DFT results

Ga2NbSbO8 in #8 by GGA-PBEsol => m_e* 0.44 m0
NaLiNb2O6 in R3, -0.8% uniaxial strain along [0001] by GGA-PBEsol => calculated minimum vertical band gap 3.147 eV
AlB5N6 in #189 by rev-vdW-DF2 => average volume per atom 10 Å^3/atom
WRu in #166 by GGA-PBEsol => average DOS within approximately ±0.2 eV of the Fermi level 0.933 states/eV per atom, average electron speed at the Fermi level 5.621 10⁵ m/s
TaWNbP3 in #8 by PET-OMAD-S (machine-learned potential) (remark: without LO-TO splitting) => maximum zone-center phonon frequency (no LO-TO splitting) 409 1/cm
Hf3S5Se in #156 by PBE+D3(BJ) => average volume per atom 22 Å^3/atom
SnSi11 in #156, -1.5% biaxial strain in the (0001) plane by GGA-PBEsol => average volume per atom 21 Å^3/atom
ScInN2 in P4/mmm by GGA-PBEsol (remark: without LO-TO splitting) => maximum zone-center phonon frequency (no LO-TO splitting) 508 1/cm
GaSb in I-4m2 by GGA-PBEsol => average volume per atom 23 Å^3/atom
cubic perovskite barium titanate, +1% biaxial strain in the (001) plane by B3LYP => calculated bandgap energy 3.3 eV [lab value: unstrained BaTiO3 (Pm-3m): band gap 3.41 eV (thermal gap from high-temperature equilibrium conductivity (above 600 C), conductivity minimum vs PO2)]
NaBeAs in #194 by HSE06@PBE => calculated bandgap energy 2.0 eV
AlN (aluminum nitride), on the lattice of GaN by WC => calculated bandgap energy 3.2 eV [lab value: unstrained AlN (wurtzite, P63mc): band gap 6.2 eV (300 K, direct)]
pyrophanite (MnTiO3) in R-3, -3% biaxial strain in the (0001) plane by GGA-PBE => maximum local spin moment 3.758 μB [lab value: unstrained MnTiO3 (trigonal, R-3): ordered moment 4.55 μB (for Mn, 4.2 K)]
PbZrBr6 in P312 by SevenNet-l3i5+D3(BJ) (machine-learned potential) => C44 2.99 GPa, Voigt-Reuss-Hill Poisson ratio ν_VRH 0.342
MnPt2CoB2 in Cm, +2.4% biaxial strain in the (001) plane by GGA-PBEsol => unit cell dimension a 7.680 Å, lattice constant b 4.622 Å, c-axis lattice parameter 5.283 Å, ρ 13.47 g cm⁻³, mean distance to the closest neighbouring atom 2.144 Å, distance from boron to the closest atom in its first coordination shell 1.948 Å
Mn3AgN in #115 by r²SCAN => average DOS within approximately ±0.4 eV of the Fermi level 0.583 states/eV per atom, maximum local spin moment 3.515 μB [lab value: Mn3AgN (Pm-3m): ordered moment 3.1 μB (powder, for Mn, 4.2 K, neutron diffraction)]
Al5InTe3Se3, sheet, +4% biaxial strain in its plane by r²SCAN (remark: doubtful) => electron affinity (EA) 3.9 eV
CaAl2TiO6 in P4/mmm by GGA-PBE (remark: doubtful: it includes the strain energy of another functional's geometry) => formation energy -2.5 eV atom⁻¹
HfPtSe3Te, 2D sheet, -0.8% biaxial strain in its plane by GGA-PBEsol (remark: doubtful) => average DOS within approximately ±0.2 eV of the Fermi level 0.178 states/eV per atom
spinel MgY2S4 in Fd-3m by GGA-PBEsol => lowest q = 0 optical phonon frequency ν_opt (minus sign if imaginary) 55.29 1/cm, mean electronic dielectric constant ε_∞ 5.606, polarization-averaged long-wavelength refractive index 2.368, birefringence (n_e − n_o) 0.000
InGaAlN3 in #9 by GGA-PBEsol => harmonic mean of the directional hole effective masses 0.456 m0
Pt2Ge in #194, at 4.5 GPa by SCAN => average DOS within approximately ±0.2 eV of the Fermi level 0.453 states/eV per atom
Ga3Sb2PAs4 in #160, on the lattice of Ga3Al2PAs4 by GGA-PBE => calculated bandgap energy 0.0 eV
InB5N6 in #187 by PBE+D3(BJ) (remark: doubtful) => average DOS within approximately ±0.4 eV of the Fermi level 0.076 states/eV per atom
rutile (titanium dioxide), at 2.5 GPa by GGA-PBE => average volume per atom 11 Å^3/atom [lab value: TiO2 (P42/mnm) at ambient pressure: volume 10.40 Å³/atom (diffraction)]
antiperovskite La3AlC by GGA-PBEsol => average DOS within approximately ±0.2 eV of the Fermi level 0.802 states/eV per atom
antifluorite dimagnesium carbide by DFT-LDA (remark: doubtful) => harmonic mean of the directional hole effective masses 0.388 m0
beta-gallium nitride, +0.75% biaxial strain in the (001) plane by HSE06@PBE => calculated bandgap energy 2.6 eV [lab value: unstrained GaN (zincblende, F-43m): band gap 3.3 eV (0 K, direct)]
Pb2ZnSeTe2 in #107, on the lattice of Pb2CdSeTe2 by GGA-PBE (remark: doubtful) => average DOS within approximately ±0.2 eV of the Fermi level 0.098 states/eV per atom
face-centered cubic potassium by AM05 => average DOS within approximately ±0.2 eV of the Fermi level 0.645 states/eV per atom, average electron speed at the Fermi level 9.068 10⁵ m/s, isotropically averaged Drude plasma energy 4.770 eV, direction-averaged resistivity scaling figure of merit (ρ_0λ) 20.04 10⁻¹⁶ Ω m², structural energy difference ΔE relative to the bcc phase 26.04 meV/atom [lab value: K (bcc, Im-3m): plasma energy 3.72 eV (optical)]
RuCo3NiSi10 in Cm by GGA-PBEsol => average volume per atom 13 Å^3/atom
RuCoPdSi6 in I4mm, +1.2% biaxial strain in the (110) plane by GGA-PBE => average DOS within approximately ±0.2 eV of the Fermi level 0.413 states/eV per atom, strain energy per atom 1.865 meV/atom, direction-averaged in-plane stress σ_ip (positive for tension) 1.760 GPa